Simulation summary

According to LAK, a Sr substitutional on K in K-Bi compound KBi2 (I41/amd, No. 141) (biaxial ε∥ = +3.6% on (001), 25% Sr) (remark: doubtful) has a DOS near EF (about ±0.4 eV) of 0.505 states/eV per atom.
At the PBE level, cubic cadmium selenide (F-43m, No. 216) shows a calculated band-gap energy of 0.59 eV. As measured, it has a band gap of 1.7 eV (sphalerite, 300 K, direct).
At the WC level, a neutral vacant Ba site in double perovskite OsNaBa2O6 (supercell of 30 atoms) shows a total spin moment ms of the cell of 0.002 Bohr magnetons and a max. atomic spin moment ms of 0.001 Bohr magnetons.
According to MACE-MPA-0 (machine-learned potential), a sheet of Mo3SnTe8 (molybdenum tin telluride) (Pm, No. 6) (1-layer-thick film) (remark: doubtful: it includes the strain energy of another functional's geometry) has a formation energy of -0.14 eV/atom.
At the AM05 level, the (11-20) facet of alpha-titanium (10.3 Å thin film) (remark: doubtful: it includes the strain energy of another functional's geometry) shows a surface energy γ of 2.09 J/m^2. In experiments on Ti (P63/mmc), the mean surface energy is 1.7 J/m².
According to rigid-ion Morse (force field), ordered SrZr0.5Ti0.5O3 (I4/m, No. 87) has a volume per atom of 13.1 A^3/atom.
At the HSE06 level, a (11-20) film of GaInNAs (around 8 Å in thickness, indices relative to the ordered structure's axes, outermost As exchanged for Sb) shows an electron affinity of 4.26 eV.
According to r²SCAN, CsMn2P2 (cesium manganese phosphide) (I4/mmm, No. 139) has a DOS near EF (about ±0.4 eV) of 0.513 states/eV per atom, a spin polarization around the Fermi energy of -41.65 % and a max. atomic spin moment ms of 2.025 Bohr magnetons. Measurements on it find an ordered moment of 2.94 μB (for Mn, 3.5 K, neutron powder diffraction).
At the Tersoff (force field) level, Si3C5 (P-43m, No. 215) shows a volume per atom of 9.5 A^3/atom.
At the LDA level, the (110) surface of TiCrN2 (P4/mmm) (8.3 Å film) shows a DOS near EF (about ±0.2 eV) of 0.721 states/eV per atom, a spin polarization around the Fermi energy of 36.61 % and a max. atomic spin moment ms of 2.316 Bohr magnetons.
According to vdW-DF2, ordered MnS0.5Se0.5 (P3m1, No. 156) (remark: not the ground state) has a mean Fermi speed of 1.623 10⁵ m/s and a max. atomic spin moment ms of 4.635 Bohr magnetons.
According to LDA, the (111) surface of Cu3Pt (Pm-3m) (4.3 Å film) (remark: doubtful: it includes the strain energy of another functional's geometry) has a surface energy γ of 2.22 J/m^2.
According to PBE, the (10-10) facet of Hf2NbN3 (hafnium niobium nitride) (P-3m1, No. 164) (8.3 Å thin film) has a surface energy γ of 2.41 J/m^2.
At the PBEsol level, a K substitutional on Tl in thallium(I) hexafluorophosphate (TlPF6) (R-3m, No. 166) (1/4 substitution) shows an a-axis lattice constant of 5.353 Å, a cell parameter along the c axis of 14.53 Å, an average of the 12 shortest interatomic distances from the doping site of 3.050 Å and a relative change in volume per atom of -1.587 %.
According to PBE, the Ru-Pt-Ni compound Ru2PtNi (P4mm, No. 99) has a volume per atom of 13.6 A^3/atom.
According to LDA, a (0001) film of Au-Ag compound Au2Ag (around 14 Å thick, {111} surface in the parent cubic setting) has a DOS near EF (about ±0.2 eV) of 0.266 states/eV per atom.